| crystal | space group | system | functional | remark | result | experimental value |
|---|---|---|---|---|---|---|
| Ru1 Zn4(110) surface | No. 87 | 17.7 Å thick film | HISS | doubtful: it includes the strain energy of another functional's geometry | surface energy 1.03 J/m² | - |
| N1 Ti3 Zn1 | No. 63 | - | DFT-LDA | - | density of states within about 0.4 eV of the Fermi level 0.740 states/eV per atom | - |
| Al3 As5 Ga3 Sb1 | No. 6 | neutral V_{As} center (site 2 of 5), supercell size: 24 atoms, reference: pure elements | DFT-LDA | doubtful: it includes the strain energy of another functional's geometry | defect formation energy 3.26 eV | - |
| Ca6 Pd1 Sb2 | No. 189 | - | DFT (PBEsol) | - | energy of formation -0.74 eV per atom | - |
| Ti3Sn | Cmcm | (010) surface, 10.4 Å film | r2SCAN meta-GGA | - | surface energy 1.68 J/m² | - |
| FeB2 | P63/mmc | - | r2SCAN meta-GGA | - | volume 7.5 Å³ per atom | FeB2 (P6/mmm): volume 8.12 Å³/atom (diffraction) |
| Sn3Ge2Si2 | P1 | Al substituting for Si (next to 3 Ge and 1 Si), 1 in 8 | r2SCAN meta-GGA | - | lattice constant a 4.197 Å; lattice constant b 9.534 Å; lattice constant c 10.41 Å; mean distance from the doped site to its 4 nearest neighbours 2.499 Å; change in volume per atom 0.431 % | - |
| MgCdS2 | Pna21 | (100) surface, 10.6 Å film | HSEsol | doubtful: it includes the strain energy of another functional's geometry | surface energy 0.51 J/m² | - |
| Hf1 Mg4 O8 Sn1 | No. 216 | In_{Sn} center, substitution level 1/4 | r²SCAN+D3(BJ) | - | net spin moment of the cell 1 μB; largest spin moment on one atom 0.130 μB | - |
| Sb8 Se3 | No. 12 | neutral V_{Sb} center (site 3 of 4), 44 atoms per supercell | r²SCAN+D3(BJ) | - | density of states within about 0.4 eV of the Fermi level 0.219 states/eV per atom | - |
| Ag1 Ti12 Zn3 | No. 123 | neutral V_{Zn} center (site 2 of 2), supercell size: 32 atoms, reference: pure elements | DFT-LDA | doubtful: it includes the strain energy of another functional's geometry | defect formation energy 3.45 eV | - |
| Ni9 Si2 Ta1 | No. 123 | neutral V_{Ni} center (site 2 of 4), 48 atoms per supercell | r2SCAN meta-GGA | - | mean outward shift of the defect site's first shell of neighbours -0.042 Å; largest shift of a host atom 0.080 Å | - |
| LaTeO4F | C2/m | (110) surface, 11.8 Å film | DFT (PBEsol) | - | surface energy 0.45 J/m² | - |
| In1 P1 Sr1(100) surface | No. 129 | 10.7 Å thick film | vdW-DF-C09 | - | work function 3.22 eV | - |
| Ir1 Mg1 Zn2 | No. 139 | - | r2SCAN meta-GGA | - | density of states within about 0.2 eV of the Fermi level 0.333 states/eV per atom; mean Fermi velocity 7.420 10⁵ m/s | - |
| Ta4SbS7 | C2/m | close pair | HSE03+SOC | doubtful: it includes the strain energy of another functional's geometry | interaction energy of the pair (negative for attraction) -0.709 eV | - |
| Si | No. 206 | Na_{Si} center, substitution level 1/64 | PET-OMat-S (machine-learned potential) | - | substitution energy 2.02 eV | - |
| Ba1 Cu2 O2 | No. 141 | - | DSH | - | theoretical widest gap near the Fermi level 3.432 eV; theoretical gap between filled and empty levels 3.432 eV | - |
| LaYP2 | R-3m | (10-10) surface, 10.6 Å film | HSE06 hybrid DFT | doubtful: it includes the strain energy of another functional's geometry | surface energy 1.71 J/m² | - |
| ordered Al₀.₈Ga₀.₂P₀.₆As₀.₄(010) surface | No. 8 | 5.9 Å thick film | r2SCAN meta-GGA | - | ionization potential 5.63 eV | - |
| β-Si₃N₄ | - | Pb_{Si} center, 4.17% Pb substitution | HSE06 hybrid DFT | - | lattice constant a 7.652 Å; lattice constant c 2.931 Å; mean distance from the doped site to its 4 nearest neighbours 2.042 Å; change in volume per atom 2.538 % | - |
| As1 Co1 S1 | No. 29 | - | HSE06 hybrid DFT | - | theoretical band gap 1.79 eV | band gap 0.5 eV (cobaltite) |
| Co2 Ge1 Mn1 | No. 139 | - | HSE12s | - | net moment 2.04 μB per atom | Co2 Ge1 Mn1 (Fm-3m): saturation moment per atom 1.278 μB (saturation magnetisation) |
| WMo5N3 | P3m1 | - | r²SCAN+SOC | - | density of states within about 0.4 eV of the Fermi level 0.551 states/eV per atom | - |